The (110) surface of TiO2 in I-42d (against: Si) was studied in HSE06, with the vacuum from r²SCAN+rVV10, where its ionisation energy calculated with HSE06 equals 7.94 eV and its E_vac − E_C (HSE06) equals 2.89 eV. When TiO2 (P42/mnm) is measured, the ionisation energy is 8 eV ((110) face). When TiO2 (phase not stated) is measured, the electron affinity is 4.8 eV (single crystal, (110) face, derived from measured work function minus bulk Fermi level depth, UPS and conductivity).
cubic NbBrCl in #216 was studied in HSE06+D3, where its theoretical direct band gap equals 2.49 eV, its crystallographic density D_x equals 5.56 g/cm3 and its energy relative to competing phases equals 33 meV atom⁻¹.
the (1 0 0) orthorhombic IrTeSe surface in #62 was studied in RPBE, where its DFT-RPBE adsorption energy E_ads of O equals 1.81 eV, its adsorption energy of OH calculated with the RPBE functional equals 0.52 eV and its difference in adsorption energy (O minus OH) calculated with the RPBE functional equals 1.29 eV.
tetragonal LaMg2Si2 in #123 was studied in r2SCAN, where its net magnetization equals 0.00 μ_B/atom.
orthorhombic BeB2C2 in #59 was studied in r²SCAN+rVV10, where its enthalpy of formation equals -0.15 eV atom⁻¹.
Within r2SCAN, tetragonal LaNi2Ge2 in #139 is found to have a crystallographic density D_x of 7.70 g/cm3, an energy relative to competing phases of -26 meV atom⁻¹, a cohesive energy (E_coh) of 4.90 eV atom⁻¹ and a Fermi-level density of states of 0.79 per eV per atom.
the (0001) trigonal Na2ZrN2 surface in #164 was studied in r²SCAN+rVV10, where its work function Φ equals 2.44 eV.
Within PBE, cubic Li2IrGa in #216 is found to have an enthalpy of formation of -0.42 eV atom⁻¹.
Pt2Cu in I4/mmm was studied in PBE, where its cell volume per atom equals 14.4 Å³ per atom.
orthorhombic ZnBeS2 in #26 was studied in r2SCAN, where its K_0 equals 87 GPa.
Within HSE06 defect energies in mass action, 4H-SiC, doped with 10^17.7 cm⁻³ Al, grown at 1600 °C with anion share 1 (remark: an upper limit) is found to have a log₁₀(compensating charge density/cm⁻³) of 12.
cubic BaTaO3 in #221 was studied in r2SCAN, where its enthalpy of formation equals -3.14 eV atom⁻¹.
hexagonal Zr2Sn2C in #194 was studied in r2SCAN, where its theoretical energy band gap equals 0.00 eV.
orthorhombic K2ZnO2 in #72 was studied in DD-r²SCANH with spin-orbit coupling, where its theoretical energy band gap equals 5.40 eV.
Within PBE, Ti Σ7(21-30) grain boundary with Pt is found to have a grain-boundary energy γ_GB of 0.386 J/m2, a segregation energy E_seg of -0.558 eV per solute, a segregation energy of the most weakly bound solute of -0.558 eV and an excess free volume per unit boundary area of 0.486 Å.
Within PET-MAD corrected by r²SCAN, by classical dynamics, trigonal NaBaPO4 in #156 (remark: an upper limit) is found to have a log10 of the Na tracer diffusion coefficient (or its upper bound) at 600 K with 2% Na vacancies, from MD with a DFT-corrected potential of -7.79 cm²/s and a log σ_ion (or upper bound) for Na at T = 600 K and 2% Na-site vacancy concentration of -3.31 log₁₀ of S/cm.